First-principles data

Crystal, Space group, System, Method, Result, lab value
Ga₄Sb₃P, P-43m, -, HSE06 hybrid DFT, V/N 26.6 Å^3/atom, -
AlVO₄, Cmcm, -, HISS+SOC, calculated energy gap 5.47 eV, -
MgZr2Ti, P4/mmm, -, DFT (PBEsol), formation energy 0.00 eV/atom, -
Li₃CeBi₂, P-3m1, -, HSE06 hybrid DFT, magnetic moment per atom 0.17 μB/atom, -
NaLiAl₂O₄, R-3m, 1/1 SL, r2SCAN meta-GGA, formation energy -2.94 eV/atom, -
GeSi₃, I-42d, -, GFN1-xTB (tight binding), V/N 22.6 Å^3/atom, -
CuAlS₂, P6₃/mmc, -, DFT (PBEsol), V/N 18.2 Å^3/atom, CuAlS2 (I-42d): volume = 18.38 Å³/atom (diffraction)
Pb₅ZnSe₆, C2/m, -, r2SCAN meta-GGA, formation energy -0.62 eV/atom, -